First-principles data

We ran Stillinger-Weber (force field) on Zn4S2SeTe [P-4m2, tetragonal] and found that its atomic volume is 23 Å3/atom.

We ran HSE03 on corundum-type V2O3 and found that its atomic volume is 10 Å3/atom. When V2O3 (R-3c) is measured, the volume is 9.88 Å³/atom (diffraction).

When AlTaO4 [F-43m, cubic] is calculated with MACE-MPA-0+D3(BJ) (machine-learned potential), the atomic volume is 24 Å3/atom. In experiments on AlTaO4 (C2/m), the volume is 11.73 Å³/atom (diffraction).

We ran r²SCAN on Ni2AuAl [P4/mmm, tetragonal] and found that its atomic volume is 13 Å3/atom.

When CsNaSeF6 [P312, trigonal] is calculated with PET-MAD-S 1.6+D3(BJ) (machine-learned potential), the atomic volume is 20 Å3/atom.

We ran LDA on BaSrGa4O8 [P-31m] and found that its atomic volume is 14 Å3/atom.

We ran GGA-PBEsol on Ge8SiC [Imm2, orthorhombic] ((001) biaxial strain, ε = -1.2%) and found that its atomic volume is 20 Å3/atom.

We ran PET-OMat-S (machine-learned potential) on Ta2W2MoN5 [P3m1] (+1.6% uniaxial strain along [0001]) and found that its atomic volume is 11 Å3/atom.

We ran HSE12 on TaN [Cmcm, orthorhombic] and found that its atomic volume is 11 Å3/atom. In the lab, TaN (P6/mmm) shows a volume of 11.31 Å³/atom (diffraction).

When BeGaAlTe4 [I-4, tetragonal] ((001) biaxial strain, ε = -0.8%) is calculated with r²SCAN, the atomic volume is 29 Å3/atom.

We ran GGA-PBEsol on Mg4ZnCdO6 [C2/m] and found that its atomic volume is 10 Å3/atom.

We ran HSE on Be3ZnSe4 [Amm2] and found that its atomic volume is 19 Å3/atom.

When PtAu4 [I4/m, tetragonal] ((100) biaxial strain, ε = -1.5%) is calculated with EAM (force field), the atomic volume is 17 Å3/atom.

When BaPt4Zn [F-43m, cubic] is calculated with HSE, the atomic volume is 19 Å3/atom.

We ran GGA-PBEsol on ordered Mg0.4Cd0.6Te [R3m, rhombohedral] ((10-10) biaxial strain, ε = -1%) and found that its atomic volume is 34 Å3/atom.

We ran r²SCAN on Ti2InN [P63/mmc] and found that its atomic volume is 14 Å3/atom.